Computed values

formula & space group & system & experimental value & functional & remark & result \\
\hline
ordered Ge$_{0.25}$Si$_{0.75}$ & C2/m, No. 12 & - & - & r2SCAN meta-GGA & - & volume 20.7 Å³/atom \\
Sn$_{2}$SiGe$_{3}$ & P3m1, No. 156 & - & - & PET-OMat-S (machine-learned potential) & - & shear modulus (Hill average) 31.92 GPa; Young's modulus (Hill average) 79.07 GPa; elastic constant C11 96.04 GPa; elastic constant C12 29.82 GPa; elastic constant C13 23.46 GPa; elastic constant C33 108.0 GPa \\
Ga$_{4}$B$_{2}$As$_{3}$Sb$_{3}$ & P3m1, No. 156 & +1.5% biaxial strain in the (0001) plane & - & N12 & - & volume 22.9 Å³/atom \\
MnZrF$_{6}$ & R$\bar{3}$, No. 148 & - & - & r2SCAN meta-GGA & doubtful & mean electron effective mass 1.95 m_e \\
Mg$_{3}$BeSe$_{4}$ & P$\bar{4}$3m, No. 215 & - & - & PET-OMAD-S (machine-learned potential) & - & mean lattice thermal conductivity at 300 K 14.35 W/(m K); mean lattice thermal conductivity at 300 K with a single isotope of each element 15.57 W/(m K) \\
AgGa$_{2}$AsTe$_{2}$ & I$\bar{4}$m2, No. 119 & - & - & PET-MAD-S 1.6 (machine-learned potential) & - & lowest optical phonon at the zone centre (negative if imaginary) 37.17 cm⁻¹ \\
Cu$_{2}$HgBr$_{2}$I$_{2}$ & P1, No. 1 & - & - & GFN1-xTB (tight binding) & - & mean electron effective mass 0.27 m_e \\
β-TeO$_{3}$ & - & - & band gap 3.25 eV (VF3-type rhombohedral (phase I, beta-TeO3), powder) & HSE06 hybrid DFT & - & computed band gap 3.01 eV \\